Calculated properties

r2SCAN meta-GGA predicts that ScIrAl (space group Pnma) (remark: metallic, and in good metals electrons carry most of the heat) has a Pugh ratio (K/G) of 3.37, a longitudinal speed of sound of 4.87 km/s, a shear sound velocity of 2.24 km/s, a mean sound velocity v_m of 2.53 km/s, a Debye temperature (Θ_D) of 292 K and a theoretical minimum κ_L of 0.79 W/(m·K).
r2SCAN meta-GGA gives Pd2CuAu4 (space group C2/m) (remark: metallic, and in good metals electrons carry most of the heat) a Pugh ratio (K/G) of 4.62, a longitudinal speed of sound of 3.65 km/s, a shear sound velocity of 1.50 km/s, a mean sound velocity v_m of 1.70 km/s, a Debye temperature (Θ_D) of 201 K and a theoretical minimum κ_L of 0.58 W/(m·K).
r2SCAN meta-GGA gives CaCuSi (space group P63/mmc) (remark: metallic, and in good metals electrons carry most of the heat) a Pugh ratio (K/G) of 2.09, a longitudinal speed of sound of 5.57 km/s, a shear sound velocity of 3.01 km/s, a mean sound velocity v_m of 3.36 km/s, a Debye temperature (Θ_D) of 368 K and a theoretical minimum κ_L of 0.87 W/(m·K).
r2SCAN meta-GGA predicts that Ba3Al2Sn3 (space group Cmcm) (remark: metallic, and in good metals electrons carry most of the heat) has a Pugh ratio (K/G) of 1.44, a longitudinal speed of sound of 3.46 km/s, a shear sound velocity of 2.08 km/s, a mean sound velocity v_m of 2.30 km/s, a Debye temperature (Θ_D) of 213 K and a theoretical minimum κ_L of 0.41 W/(m·K).
r2SCAN meta-GGA gives MnPdRhSe4 (space group Cm) (remark: metallic, and in good metals electrons carry most of the heat) a Pugh ratio (K/G) of 2.41, a longitudinal speed of sound of 3.89 km/s, a shear sound velocity of 2.01 km/s, a mean sound velocity v_m of 2.25 km/s, a Debye temperature (Θ_D) of 247 K and a theoretical minimum κ_L of 0.60 W/(m·K).
r2SCAN meta-GGA predicts that TaWRh6 (space group P4/mmm) (remark: metallic, and in good metals electrons carry most of the heat) has a Pugh ratio (K/G) of 1.75, a longitudinal speed of sound of 6.08 km/s, a shear sound velocity of 3.46 km/s, a mean sound velocity v_m of 3.85 km/s, a Debye temperature (Θ_D) of 472 K and a theoretical minimum κ_L of 1.2 W/(m·K).
r2SCAN meta-GGA gives BaRhIrCu (space group R3m) (remark: metallic, and in good metals electrons carry most of the heat) a Pugh ratio (K/G) of 2.65, a longitudinal speed of sound of 3.82 km/s, a shear sound velocity of 1.91 km/s, a mean sound velocity v_m of 2.15 km/s, a Debye temperature (Θ_D) of 226 K and a theoretical minimum κ_L of 0.53 W/(m·K).
r2SCAN meta-GGA predicts that Sr2Rh3Ir (space group R-3m) (remark: metallic, and in good metals electrons carry most of the heat) has a Pugh ratio (K/G) of 2.73, a longitudinal speed of sound of 4.39 km/s, a shear sound velocity of 2.18 km/s, a mean sound velocity v_m of 2.44 km/s, a Debye temperature (Θ_D) of 273 K and a theoretical minimum κ_L of 0.68 W/(m·K).
r2SCAN meta-GGA predicts that CaAgAl3 (space group I4mm) (remark: metallic, and in good metals electrons carry most of the heat) has a Pugh ratio (K/G) of 2.09, a longitudinal speed of sound of 5.53 km/s, a shear sound velocity of 2.99 km/s, a mean sound velocity v_m of 3.34 km/s, a Debye temperature (Θ_D) of 363 K and a theoretical minimum κ_L of 0.86 W/(m·K).
r2SCAN meta-GGA gives CaCu8As4 (space group I4/m) (remark: metallic, and in good metals electrons carry most of the heat) a Pugh ratio (K/G) of 3.62, a longitudinal speed of sound of 4.10 km/s, a shear sound velocity of 1.84 km/s, a mean sound velocity v_m of 2.08 km/s, a Debye temperature (Θ_D) of 248 K and a theoretical minimum κ_L of 0.70 W/(m·K).
r2SCAN meta-GGA predicts that GdCo2Si2 (space group I4/mmm) (remark: metallic, and in good metals electrons carry most of the heat) has a Pugh ratio (K/G) of 1.43, a longitudinal speed of sound of 6.23 km/s, a shear sound velocity of 3.75 km/s, a mean sound velocity v_m of 4.15 km/s, a Debye temperature (Θ_D) of 505 K and a theoretical minimum κ_L of 1.3 W/(m·K).
r²SCAN+rVV10 predicts that ZnInGaTeS3 (space group P1) has a Pugh ratio (K/G) of 1.93, a longitudinal speed of sound of 4.04 km/s, a shear sound velocity of 2.24 km/s, a mean sound velocity v_m of 2.49 km/s, a Debye temperature (Θ_D) of 255 K and a theoretical minimum κ_L of 0.56 W/(m·K).
r2SCAN meta-GGA gives NaSrP3O9 (space group P-1) a Pugh ratio (K/G) of 1.86, a longitudinal speed of sound of 5.37 km/s, a shear sound velocity of 3.00 km/s, a mean sound velocity v_m of 3.34 km/s, a Debye temperature (Θ_D) of 422 K and a theoretical minimum κ_L of 1.1 W/(m·K).
r2SCAN meta-GGA predicts that Y2Ga2Al3 (space group C2/m) (remark: metallic, and in good metals electrons carry most of the heat) has a Pugh ratio (K/G) of 1.48, a longitudinal speed of sound of 5.75 km/s, a shear sound velocity of 3.42 km/s, a mean sound velocity v_m of 3.79 km/s, a Debye temperature (Θ_D) of 416 K and a theoretical minimum κ_L of 0.95 W/(m·K).
r2SCAN meta-GGA gives Gd3Ni6Ga2 (space group Im-3m) (remark: metallic, and in good metals electrons carry most of the heat) a Pugh ratio (K/G) of 1.97, a longitudinal speed of sound of 4.45 km/s, a shear sound velocity of 2.45 km/s, a mean sound velocity v_m of 2.73 km/s, a Debye temperature (Θ_D) of 323 K and a theoretical minimum κ_L of 0.82 W/(m·K).
r2SCAN meta-GGA gives TmCuPb (space group P63mc) (remark: metallic, and in good metals electrons carry most of the heat) a Pugh ratio (K/G) of 1.53, a longitudinal speed of sound of 3.65 km/s, a shear sound velocity of 2.16 km/s, a mean sound velocity v_m of 2.39 km/s, a Debye temperature (Θ_D) of 256 K and a theoretical minimum κ_L of 0.57 W/(m·K).
r2SCAN meta-GGA predicts that BaHo2CuO5 (space group Pnma) has a Pugh ratio (K/G) of 1.85, a longitudinal speed of sound of 5.33 km/s, a shear sound velocity of 2.99 km/s, a mean sound velocity v_m of 3.32 km/s, a Debye temperature (Θ_D) of 416 K and a theoretical minimum κ_L of 1.1 W/(m·K).
r2SCAN meta-GGA gives LaYZn2As2O2 (space group P4mm) a Pugh ratio (K/G) of 2.33, a longitudinal speed of sound of 4.46 km/s, a shear sound velocity of 2.33 km/s, a mean sound velocity v_m of 2.60 km/s, a Debye temperature (Θ_D) of 295 K and a theoretical minimum κ_L of 0.73 W/(m·K).
r2SCAN meta-GGA gives Gd2CuO4 (space group Cmce) a Pugh ratio (K/G) of 2.92, a longitudinal speed of sound of 4.89 km/s, a shear sound velocity of 2.37 km/s, a mean sound velocity v_m of 2.66 km/s, a Debye temperature (Θ_D) of 338 K and a theoretical minimum κ_L of 0.98 W/(m·K).
r2SCAN meta-GGA predicts that MoRh3Al2 (space group P4/mmm) (remark: metallic, and in good metals electrons carry most of the heat) has a Pugh ratio (K/G) of 1.74, a longitudinal speed of sound of 6.75 km/s, a shear sound velocity of 3.85 km/s, a mean sound velocity v_m of 4.28 km/s, a Debye temperature (Θ_D) of 533 K and a theoretical minimum κ_L of 1.4 W/(m·K).
r2SCAN meta-GGA gives YbPdAl (space group Pnma) (remark: metallic, and in good metals electrons carry most of the heat) a Pugh ratio (K/G) of 2.73, a longitudinal speed of sound of 3.89 km/s, a shear sound velocity of 1.93 km/s, a mean sound velocity v_m of 2.17 km/s, a Debye temperature (Θ_D) of 239 K and a theoretical minimum κ_L of 0.59 W/(m·K).
r2SCAN meta-GGA predicts that TiPt2Al4 (space group R-3m) (remark: metallic, and in good metals electrons carry most of the heat) has a Pugh ratio (K/G) of 2.48, a longitudinal speed of sound of 5.40 km/s, a shear sound velocity of 2.76 km/s, a mean sound velocity v_m of 3.10 km/s, a Debye temperature (Θ_D) of 367 K and a theoretical minimum κ_L of 0.97 W/(m·K).
r2SCAN meta-GGA gives SrMgSi2P4 (space group I-4) a Pugh ratio (K/G) of 2.13, a longitudinal speed of sound of 5.93 km/s, a shear sound velocity of 3.19 km/s, a mean sound velocity v_m of 3.56 km/s, a Debye temperature (Θ_D) of 380 K and a theoretical minimum κ_L of 0.88 W/(m·K).
r²SCAN+U gives La2NiInO6 (space group P21/c) a Pugh ratio (K/G) of 2.37, a longitudinal speed of sound of 5.68 km/s, a shear sound velocity of 2.95 km/s, a mean sound velocity v_m of 3.30 km/s, a Debye temperature (Θ_D) of 419 K and a theoretical minimum κ_L of 1.2 W/(m·K).
r2SCAN meta-GGA predicts that Ba2CaTeO6 (space group Fm-3m) has a Pugh ratio (K/G) of 1.65, a longitudinal speed of sound of 5.95 km/s, a shear sound velocity of 3.45 km/s, a mean sound velocity v_m of 3.83 km/s, a Debye temperature (Θ_D) of 463 K and a theoretical minimum κ_L of 1.2 W/(m·K).
r2SCAN meta-GGA gives Sr3CaPd (space group C2/m) (remark: metallic, and in good metals electrons carry most of the heat) a Pugh ratio (K/G) of 1.73, a longitudinal speed of sound of 3.20 km/s, a shear sound velocity of 1.83 km/s, a mean sound velocity v_m of 2.03 km/s, a Debye temperature (Θ_D) of 172 K and a theoretical minimum κ_L of 0.31 W/(m·K).
r2SCAN meta-GGA predicts that ThRu2Si2 (space group I4/mmm) (remark: metallic, and in good metals electrons carry most of the heat) has a Pugh ratio (K/G) of 1.80, a longitudinal speed of sound of 5.67 km/s, a shear sound velocity of 3.20 km/s, a mean sound velocity v_m of 3.56 km/s, a Debye temperature (Θ_D) of 410 K and a theoretical minimum κ_L of 1.0 W/(m·K).
r²SCAN+rVV10 predicts that C16H4N2S2F6 (space group P-1) has a Pugh ratio (K/G) of 2.12, a longitudinal speed of sound of 3.64 km/s, a shear sound velocity of 1.96 km/s, a mean sound velocity v_m of 2.18 km/s, a Debye temperature (Θ_D) of 288 K and a theoretical minimum κ_L of 0.83 W/(m·K).
r2SCAN meta-GGA predicts that CsPr(SO4)2 (space group Pnna) has a Pugh ratio (K/G) of 1.81, a longitudinal speed of sound of 3.60 km/s, a shear sound velocity of 2.03 km/s, a mean sound velocity v_m of 2.26 km/s, a Debye temperature (Θ_D) of 269 K and a theoretical minimum κ_L of 0.68 W/(m·K).
r2SCAN meta-GGA predicts that antifluorite Mg2Si has a Pugh ratio (K/G) of 1.14, a longitudinal speed of sound of 7.95 km/s, a shear sound velocity of 5.06 km/s, a mean sound velocity v_m of 5.56 km/s, a Debye temperature (Θ_D) of 598 K and a theoretical minimum κ_L of 1.3 W/(m·K). Measurements on Mg2Si (Fm-3m) find a mean speed of sound of 5.35 km/s (resonant ultrasound) and a Debye temperature of 398 K.
r2SCAN meta-GGA predicts that ZrTi3 (space group Cmcm) (remark: metallic, and in good metals electrons carry most of the heat) has a Pugh ratio (K/G) of 2.37, a longitudinal speed of sound of 5.72 km/s, a shear sound velocity of 2.97 km/s, a mean sound velocity v_m of 3.32 km/s, a Debye temperature (Θ_D) of 371 K and a theoretical minimum κ_L of 0.91 W/(m·K).
r²SCAN+rVV10 gives Cs3Bi2 (space group C2/c) a Pugh ratio (K/G) of 2.53, a longitudinal speed of sound of 1.87 km/s, a shear sound velocity of 0.95 km/s, a mean sound velocity v_m of 1.07 km/s, a Debye temperature (Θ_D) of 86 K and a theoretical minimum κ_L of 0.15 W/(m·K).